Calculated properties

| compound | space group | case | functional | remark | result | measured |
|---|---|---|---|---|---|---|
| Sb₄SSe₃I₄ | Pm, #6 | - | PBE+D3(BJ) | - | a-axis length 8.585 Å; lattice parameter b 4.095 Å; cell parameter along the c axis 10.32 Å; volumetric mass density 5.784 g/cm³; mean nearest-neighbour (NN) spacing 2.789 Å; conventional-cell β 90.42 deg | - |
| ScAlN2 | R3m | +1.5% biaxial strain in the (10-10) plane | PBEsol | - | lowest optical-branch frequency at the BZ center (negative for an imaginary mode) 153.8 1/cm; one-third of the trace of the high-frequency dielectric tensor 6.032; n_∞ (orientational average) 2.456 | - |
| W₂HfSi₆ | C2/m, #12 | - | LDA | - | near-Fermi-level density of states (DOS, window half-width ≈ 0.2 eV) 0.223 states/eV per atom | - |
| Hf2ZrTiSi4 | Pm | - | SevenNet-0 (machine-learned potential) | - | enthalpy of formation -0.85 eV atom⁻¹ | - |
| CdZnSSe | Pmm2, #25 | uniaxially strained by -1.6% along [001] | PET-MAD-S 1.6 (machine-learned potential) | - | lowest optical-branch frequency at the BZ center (negative for an imaginary mode) 63.69 1/cm | - |
| SrS2 | I4/mcm | - | PBEsol | - | compression modulus 54 GPa | - |
| Ru₅Pt₃ | P-6m2, #187 | +2.4% biaxial strain parallel to (0001), zero out-of-plane strain | MACE-MPA-0 (machine-learned potential) | - | strain energy 35.83 meV atom⁻¹; mean in-plane stress σ_∥ (positive = tensile) 15.30 GPa | - |
| Mo₂SiN | P4/mmm, #123 | - | PET-OMat-S (machine-learned potential) | without LO-TO splitting | highest Γ-point phonon frequency 491 1/cm | - |
| Hf₃ZrC₂N₂ | I4/mmm, #139 | (001)-plane biaxial strain: -0.75% | PBEsol | - | volume per atom 11.7 Å³/atom | - |
| Hf₂SiC | P4/mmm, #123 | - | PBE | - | enthalpy of formation -0.38 eV atom⁻¹ | - |
| MgCdZn₂O₄ | Cm, #8 | - | MACE-MPA-0 (machine-learned potential) | - | compression modulus 107 GPa | - |
| AuCr2CoO4 | C2/m | - | MACE-MPA-0 (machine-learned potential) | - | G_H 43.54 GPa; VRH Young's modulus 118.3 GPa | - |
| CuCNS | P6₃mc, #186 | - | LDA | - | enthalpy of formation 0.10 eV atom⁻¹ | - |
| LaTaO4 | P21/c | - | r²SCAN | - | volume per atom 14.1 Å³/atom | LaTaO4 (Cmc21): volume 13.63 Å³/atom (diffraction) |
| TiSnTe | P3m1, #156 | - | PBEsol | - | near-Fermi-level density of states (DOS, window half-width ≈ 0.2 eV) 0.618 states/eV per atom; average electron speed at the Fermi level 4.317 10⁵ m/s | - |
| NiBrI | R3m, #160 | (0001)-plane biaxial strain: -1% | LDA | - | net magnetic moment μ 0.00 μ_B/atom | - |
| Mn₂CoNiSb₂ | R3m, #160 | +1.6% biaxial strain parallel to (11-20), zero out-of-plane strain | PBE | - | theoretical energy band gap 0.00 eV | - |
| Al | - | - | LDA | - | compression modulus 85 GPa | bulk modulus 77 GPa (fcc) |
| ordered Sn₀.₅Si₀.₅O₂ | P6₃mc, #186 | at the lattice parameters of GeSiO₄ | PBEsol | doubtful | directionally averaged hole effective mass (harmonic mean) 3.175 mₑ | - |
| Mg₃S₂Se | P-3m1, #164 | (11-20)-plane biaxial strain: -1% | LDA | - | lowest optical-branch frequency at the BZ center (negative for an imaginary mode) 117.5 1/cm; one-third of the trace of the high-frequency dielectric tensor 5.886 | - |
| monoclinic HfO₂ | P2₁/c, #14 | - | PBEsol | - | directionally averaged hole effective mass (harmonic mean) 2.551 mₑ | - |
| PbSnSSe | R3m, #160 | (0001)-plane biaxial strain: +2% | PBEsol | - | a-axis length 4.265 Å; cell parameter along the c axis 20.04 Å; volumetric mass density 6.894 g/cm³; mean nearest-neighbour (NN) spacing 2.941 Å; smallest first-neighbour distance of lead 2.968 Å; distance from lead to the furthest atom in its first coordination sphere 3.047 Å | - |
| AuAg₃In | R3m, #160 | +1.5% biaxial strain parallel to (0001), zero out-of-plane strain | r²SCAN | doubtful | near-Fermi-level density of states (DOS, window half-width ≈ 0.2 eV) 0.318 states/eV per atom; strain energy 4.682 meV atom⁻¹ | - |
| VCr₅Co₄ | P4/mmm, #123 | - | PBEsol | - | volumetric mass density 8.096 g/cm³; mean nearest-neighbour (NN) spacing 2.439 Å; a-axis length 2.835 Å; cell parameter along the c axis 13.96 Å; d_avg (Cr site to first-shell neighbours) 2.531 Å | - |
| Pb₂SnTiO₆ | P4/mmm, #123 | - | PBEsol | doubtful | m_e* 0.71 mₑ | - |
| hexagonal GaP | - | - | CHGNet 0.3.0 (machine-learned potential) | - | lowest optical-branch frequency at the BZ center (negative for an imaginary mode) 57.19 1/cm | - |
| LiI | Fm-3m, #225 | pressure: 4 GPa | r2SCAN+SOC | - | volume per atom 23.7 Å³/atom | LiI (Fm-3m) at ambient pressure: volume 27.00 Å³/atom (diffraction) |
| LiCaPb | P-6m2, #187 | - | AM05 | - | enthalpy of formation -0.45 eV atom⁻¹ | - |
| Na₂NiTiO₄ | P2/m, #10 | - | PBE | - | net magnetic moment μ 0.25 μ_B/atom | - |
| Si₃N₄ | I-43d, #220 | at the lattice parameters of Ge₃N₄ | LDA | - | theoretical energy band gap 2.54 eV | unstrained Si3N4 (amorphous): band gap 5.0 eV (298 K) |
| Ba₄Y₂ScSbSe₁₀ | Cm, #8 | - | optB88-vdW | - | m_e* 0.51 mₑ | - |
| ScInGa2O6 | R3 | - | PBE | - | a-axis length 5.253 Å; cell parameter along the c axis 14.22 Å; volumetric mass density 5.794 g/cm³; mean nearest-neighbour (NN) spacing 2.001 Å; smallest first-neighbour distance of scandium 2.067 Å; distance from scandium to the furthest atom in its first coordination sphere 2.223 Å | - |